r2SCAN predicts that Ba4Rh3C5 in #12 has a volume per atom of 21 Å³ per atom.
r2SCAN gives ZnInGa in #216 a volume per atom of 21 Å³ per atom.
r²SCAN+rVV10 gives Cs3NaU2Te6 in #12 a volume per atom of 40 Å³ per atom.
r²SCAN+rVV10 predicts that Ca6P2NBr3 in #12 has a volume per atom of 24 Å³ per atom.
r2SCAN predicts that La2Pd5Pt5 in #47 has a volume per atom of 18 Å³ per atom.
r2SCAN gives Ni13Au3 in #38 a volume per atom of 12 Å³ per atom.
r²SCAN+rVV10 gives C34H28O16 in #2 a volume per atom of 9 Å³ per atom.
r2SCAN predicts that SrLaCu10 in #47 has a volume per atom of 16 Å³ per atom.
r2SCAN gives Cu2GeTe2S in #44 a volume per atom of 24 Å³ per atom.
r2SCAN predicts that LaZn3Ge2 in #12 has a volume per atom of 19 Å³ per atom.
r2SCAN predicts that Sc4Pd3Ga in #166 has a volume per atom of 18 Å³ per atom.
r²SCAN+U gives calcium copper silicate in #130 a volume per atom of 13 Å³ per atom. When CaCuSi4O10 (P4/ncc) is measured, the volume is 12.68 Å³/atom (diffraction).
r2SCAN predicts that Nb4Mo2Ge3C3 in #15 has a volume per atom of 14 Å³ per atom.
r2SCAN gives Sc3Ni11Si4 in P63/mmc a volume per atom of 12 Å³ per atom.
r2SCAN predicts that Sc2Ni2Ga3 in #12 has a volume per atom of 16 Å³ per atom.
r2SCAN predicts that CrFe5Rh6 in #71 has a volume per atom of 14 Å³ per atom.
r2SCAN predicts that La2RuRh4B4 in #69 has a volume per atom of 14 Å³ per atom.
r2SCAN gives TiV5Cr6 in #71 a volume per atom of 13 Å³ per atom.
r²SCAN+rVV10 predicts that Rb2NpTaS6 in #166 has a volume per atom of 26 Å³ per atom.
r2SCAN gives BaAg5In2 in Immm a volume per atom of 24 Å³ per atom.
r2SCAN gives Y4ScAg3 in #47 a volume per atom of 25 Å³ per atom.
r2SCAN gives Pd2InSn in #59 a volume per atom of 20 Å³ per atom.
r2SCAN gives LiBaCoH6 in #149 a volume per atom of 11 Å³ per atom.
r²SCAN+U predicts that Sr4MnSn3O12 in #229 has a volume per atom of 13 Å³ per atom.
r2SCAN gives ZrTaRu2 in #123 a volume per atom of 17 Å³ per atom.
r²SCAN+U predicts that ZnFe2(AsO4)2(OH)2 in P21/c has a volume per atom of 11 Å³ per atom. As measured, ZnFe2(AsO4)2(OH)2 (P21/c) has a volume of 10.94 Å³/atom (diffraction).
r2SCAN gives Ca2Ru5B4 in #69 a volume per atom of 14 Å³ per atom.
r2SCAN predicts that Cs2PtH4F10 in #14 has a volume per atom of 15 Å³ per atom.
r2SCAN gives Mg2AlSi in #11 a volume per atom of 19 Å³ per atom.
r2SCAN gives caesium hexafluorobromate in #148 a volume per atom of 18 Å³ per atom. In the lab, it shows a volume of 17.48 Å³/atom (diffraction).
r²SCAN+rVV10 gives Cs3LaPm2Te6 in #12 a volume per atom of 41 Å³ per atom.
r2SCAN predicts that TiCoNiSi in #216 has a volume per atom of 12 Å³ per atom.